MACE-MPA-0 (machine-learned potential) run on ordered Al₀.₇₅In₀.₂₅P (No. 38), Ima2-type ordering finished: volume = 22.1 Å3/atom
r²SCAN run on In4AlP2Sb3 (Imm2), +0.5% biaxial strain in the (001) plane finished: calculated band gap Eg = 0.35 eV
GGA-PBEsol run on SiO₂ (No. 152), +1.2% isotropic strain within the (0001) plane finished: calculated smallest valence-to-conduction band gap at the same k-point = 5.974 eV; vs experiment: unstrained SiO2 (P42/mnm): optical gap 8.75 eV (single crystal, 290 K, optical absorption threshold)
GGA-PBE run on YCu₅ (No. 191), in the YZn₅ lattice finished: average nearest-neighbor distance = 2.677 Å, Cu-site bond distance averaged over the first neighbor shell = 2.618 Å
rev-vdW-DF2 run on ordered MoS₀.₂₅Te₁.₇₅ (No. 156) finished: volume = 24.3 Å3/atom
PET-OMAD-S (machine-learned potential) run on FeSbAs (No. 31) finished: lowest optical phonon frequency at Γ (imaginary shown as negative) = 93.49 1/cm
r²SCAN run on TaMnB₂ (No. 38), +1.5% equibiaxial strain in (010), other strain components zero finished: electronic DOS in a window of about ±0.2 eV centered on the Fermi energy = 0.261 states/eV per atom, Fermi-surface average of vF = 4.107 10⁵ m/s, DOS spin polarization near EF = 13.53 %, largest local magnetic moment (spin contribution) = 2.484 Bohr magnetons
GGA-PBE run on ordered Ba₀.₅Sr₀.₅HfO₃ (No. 121) finished: electron effective mass m* = 0.61 mₑ
DFT-LDA run on AuAlSe₂ (No. 194) finished: volume = 21.9 Å3/atom
RPBE run on hcp Pd (remark: without LO-TO splitting) finished: top zone-centre optical mode = 195 1/cm
PET-OMat-S (machine-learned potential) run on tetragonal BaTiO₃ finished: volume = 13.5 Å3/atom; vs experiment: volume 12.85 Å³/atom (diffraction)
GGA-PBEsol run on NbCoAl₂ (No. 123), ferromagnetically ordered finished: calculated band gap Eg = 0.00 eV
GGA-PBE run on NiAu (C2/m) finished: volume = 14.3 Å3/atom
GGA-PBE run on ordered CoGe₀.₂₅Si₀.₇₅ (No. 146), +1.5% isotropic strain within the (0001) plane finished: calculated band gap Eg = 0.00 eV
PET-OMat-S (machine-learned potential) run on TaAs (I41md) (remark: without LO-TO splitting) finished: top zone-centre optical mode = 254 1/cm; vs experiment: highest zone-centre phonon 261 cm⁻¹ (at room temperature, by polarised Raman scattering, on a single crystal)
DFT-LDA run on ordered Mg₀.₈Zn₀.₂O (No. 71) finished: volume = 9.1 Å3/atom